| Compound | Symmetry | System | Functional | Remark | Calculated band gap [eV] | experiment |
|---|---|---|---|---|---|---|
| C2SiSn | #186 | - | GW (G₀W₀@PBE) | - | 2.25 | - |
| chalcopyrite CuInSe2 | - | at 2 GPa | HSE06 | - | 0.70 | CuInSe2 (I-42d) at ambient pressure: band gap 1.01 eV |
| GaIn3O6 | #146 | - | PBE | - | 1.22 | - |
| zincblende GaN | #216 | - | PBE0@PBE | - | 3.39 | band gap 3.23 eV (cubic, 300 K) |
| wurtzite GeSi | #186 | at 2 GPa | GW (G₀W₀@PBEsol) | - | 0.84 | Si0.5Ge0.5 (alloy, amorphous): optical gap 1.43 eV (film, hydrogenated a-Si,Ge:H, about 50 at.% Ge, magnetron sputtered, Tauc plot) |
| O3SrTi | #38 | +1% biaxial strain in the (010) plane | GW (G₀W₀@PBEsol) | - | 3.68 | unstrained O3SrTi (cubic perovskite, Pm-3m): band gap 3.2 eV |
| Cd2MgS3 | #44 | - | PBE0@PBE | - | 3.45 | - |
| N4Nb2TaTi | #123 | at 3 GPa | PBEsol | - | 0.00 | - |
| Cd4S3Se | P3m1 | - | HSE06 | - | 1.78 | - |
| C5Hf2Ti2W | #160 | - | PBE | - | 0.00 | - |
| AuVO2 | R-3m | +1.5% uniaxial strain along [0001] | PBE+D3(BJ) | - | 0.00 | - |
| CaIrO3-type F3MgNa | - | started as Cmcm | HSE06@PBE | - | 9.18 | - |
| colquiriite AlCaF6Li | - | +1.5% biaxial strain in the (0001) plane | LDA | - | 7.43 | unstrained AlCaF6Li (P-31c): optical gap 10.7 eV (optical absorption edge) |
| O6Pb2SnTi | #123 | - | r2SCAN | - | 2.20 | - |
| InBP2 | R3m | +2% biaxial strain in the (0001) plane | LDA | doubtful: the gap is so narrow that the bands may be crossed or inverted | 0.03 | - |
| C2HfTa | #174 | on the lattice of TaNbC2 | r2SCAN | - | 0.00 | - |
| nevskite (BiSe) | P-3m1 | - | r2SCAN | - | 0.00 | - |
| Au2Na2SeTe | #99 | - | PBEsol | - | 0.00 | - |
| GeO6Si2 | #21 | +3% uniaxial strain along [001], other dimensions held | HSE06@PBE | - | 6.48 | - |
| Na2ZnBr4 | Pnma | -2.25% biaxial strain in the (001) plane, other dimensions held | PBEsol | - | 3.75 | - |
| Ga2HgS4 | #82 | on the lattice of HgGa2Se4 | WC | - | 1.32 | Ga2HgS4 (I-4): band gap 3.0 eV (extrapolated to 0 K, by photoluminescence excitation, on a single crystal) |
| HfMo2N4W | #10 | at 4 GPa | PBE | - | 0.00 | - |
| MoTe2 | - | 2D sheet, +6% biaxial strain in its plane | LDA (VWN) | - | 0.54 | - |
| GeO4Sn | - | 2D sheet | PBE | - | 2.68 | - |